DFT results

CuPt-ordered Ga0.5Al0.5As, under an applied pressure of 0.5 GPa
functional: MACE-MPA-0 (machine-learned potential)
volume: 23.4 Å³ per atom

Pb4SnSe3Te2 (Cm, no. 8)
functional: GFN1-xTB (tight binding)
remark: without LO-TO splitting
highest zone-center phonon frequency: 194 cm⁻¹

InGaO3 (R32), -2.25% biaxial strain in the (10-10) plane
functional: CHGNet 0.3.0 (machine-learned potential)
volume: 11.4 Å³ per atom
measured: unstrained InGaO3 (P63/mmc): volume 11.42 Å³/atom (diffraction)

Al3GaSb2As2 (Cmm2, no. 35)
functional: LDA
volume: 25.2 Å³ per atom

BaSO3 (P21/m)
functional: LDA
volume: 15.1 Å³ per atom

Ga2Al2SbAs3 (Amm2, no. 38), -0.75% [010] uniaxial strain
functional: PBEsol
lattice constant a: 4.092 Å
lattice constant b: 8.130 Å
lattice constant c: 11.61 Å
density: 4.642 g/cm³
mean distance to the nearest neighbour: 2.475 Å
shortest distance from Sb to its first shell of neighbours: 2.585 Å

In3GaAl2N6 (P3m1, no. 156)
functional: r²SCAN
mean electron effective mass: 0.14 electron masses

MgLuIn3Al3 (P-4m2, no. 115)
functional: PBEsol
calculated band gap: 0.00 eV

Zr4SiC (Imma, no. 74), ε_biax = +1.6% in the (001) plane, all other strains zero
functional: PBE
density of states within about 0.4 eV of the Fermi level: 0.654 states/eV per atom

MgZnSiO4 (I212121, no. 24)
functional: PBEsol
mean electron effective mass: 0.37 electron masses

CoPt2NiGe4 (Pm, no. 6)
functional: r²SCAN
volume: 14.7 Å³ per atom

ordered In0.75Ga0.25S (Pm, no. 6)
functional: PBE+D3(BJ)
mean electron effective mass: 0.16 electron masses

CdZnSSe (P3m1, no. 156), ε_biax = +3% in the (11-20) plane, all other strains zero
functional: GLLB-SC
hole mass (harmonic mean over directions): 0.396 m_e

NiCu3 (R-3m, no. 166), under biaxial strain of +1% in the (0001) plane
functional: CHGNet 0.3.0 (machine-learned potential)
volume: 11.6 Å³ per atom

TiO2-II, -2% [010] uniaxial strain
functional: SevenNet-0 (machine-learned potential)
energy relative to the unstrained cell: 2.209 meV/atom
uniaxial stress, positive in tension: -3.397 GPa

In2NP (P-4m2, no. 115)
functional: PET-OMAD-S (machine-learned potential)
shear modulus (Hill average): 39.64 GPa
Young's modulus (Hill average): 103.8 GPa
elastic constant C11: 171.1 GPa
elastic constant C12: 36.11 GPa
elastic constant C13: 70.08 GPa
elastic constant C33: 125.6 GPa